First-principles data

WMoS4 (space group R3m) by GW (G₀W₀@HSE06) → calculated smallest direct gap 2.385 eV [lab value: WMoS4 (alloy, P63/mmc): smallest direct gap 1.92 eV (80 K, reflectance)]